Q: What does DFT-PBE give for Ge2SiSn in R3m, No. 160?
A: The formation energy is 0.09 eV per atom.

Q: What does DFT-PBE give for double perovskite Cs2AgInBr6 in Fm-3m?
A: The formation energy is -1.29 eV per atom.

Task: estimate the PET-OMAD-S (machine-learned potential) result for C4Mo3Si2Ti3 in P3m1, No. 156.
Answer: formation energy -0.56 eV per atom

Q: What does PBEsol+D3(BJ) give for Si3GeO8 in P2 (remark: doubtful: it includes the strain energy of another functional's geometry)?
A: The formation energy is -2.57 eV per atom.

Task: estimate the DFT-r2SCAN result for Ge2Si in C2/c, No. 15.
Answer: formation energy 0.01 eV per atom

Task: estimate the SevenNet-l3i5+D3(BJ) (machine-learned potential) result for alpha-cristobalite O2Si.
Answer: formation energy -2.81 eV per atom
When it is measured, the formation enthalpy is -904.55 kJ/mol, or -3.125 eV/atom (low cristobalite (α), 298 K).

Q: What does PET-MAD-S 1.6 (machine-learned potential) give for GeMoSi5W2 in P1, No. 1?
A: The formation energy is -0.22 eV per atom.

Q: What does DFT-PBE give for Cd2SeTe in P3m1, No. 156?
A: The formation energy is -0.52 eV per atom.

Q: What does DFT-PBE give for Fe2NiPt in P4/mmm, No. 123 (remark: doubtful: it includes the strain energy of another functional's geometry)?
A: The formation energy is -0.15 eV per atom.

Q: What does DFT-PBE give for NiAs-type PtSb in P6_3/mmc, No. 194?
A: The formation energy is -0.41 eV per atom.
As measured, it has a formation enthalpy of -105 kJ/mol (298.15 K, direct synthesis calorimetry).

Q: What does TPSS give for Cl6CsRbSn in F-43m, No. 216 (remark: doubtful: it includes the strain energy of another functional's geometry)?
A: The formation energy is -1.57 eV per atom.

Q: What does MS2 give for a sheet of Cd2ClI3 in R-3m, No. 166 (1 layer) (remark: doubtful: it includes the strain energy of another functional's geometry)?
A: The formation energy is -0.78 eV per atom.

Task: estimate the DFT-r2SCAN result for O8Ti3Zr in P-42m, No. 111.
Answer: formation energy -3.37 eV per atom

Task: estimate the revTPSS result for Br2H4MnO2 in C2/m, No. 12 (remark: not the ground state; doubtful: it includes the strain energy of another functional's geometry).
Answer: formation energy -0.88 eV per atom

Task: estimate the DFT-PBEsol result for Ni2MgSn in Fm-3m.
Answer: formation energy -0.30 eV per atom

Task: estimate the DFT-r2SCAN result for pyrite-type FeTe2 in Pa-3 (remark: doubtful: it includes the strain energy of another functional's geometry).
Answer: formation energy -0.04 eV per atom
As measured, FeTe2 (Pnnm) has a formation enthalpy of -17.2 kcal/mol (298 K).

Q: What does revTPSS give for Mn2AgAl in P4/mmm (remark: not the ground state; doubtful: it includes the strain energy of another functional's geometry)?
A: The formation energy is 0.08 eV per atom.

Task: estimate the LDA+SOC result for a sheet of HfSi2Te8Ti (remark: doubtful: it includes the strain energy of another functional's geometry).
Answer: formation energy -0.32 eV per atom

Q: What does DFT-PBE give for CMgSnTe in R3m, No. 160?
A: The formation energy is 0.29 eV per atom.

Task: estimate the rev-vdW-DF2 result for a sheet of Ge3Se4Sn in P2_1/m, No. 11 (1 layer).
Answer: formation energy -0.17 eV per atom

Task: estimate the PET-OMAD-S (machine-learned potential) result for In4GaAs4Sb in R3m.
Answer: formation energy -0.18 eV per atom

Q: What does DFT-PBE give for NiAl3 in R-3m?
A: The formation energy is -0.24 eV per atom.
As measured, NiAl3 (Pnma) has a formation enthalpy of -150.62 kJ/mol (298 K).

Task: estimate the DFT-PBE result for ScAlN2 in R-3m.
Answer: formation energy -1.49 eV per atom

Q: What does MACE-MPA-0 (machine-learned potential) give for Cu3Ni2 in C2/m, No. 12?
A: The formation energy is 0.01 eV per atom.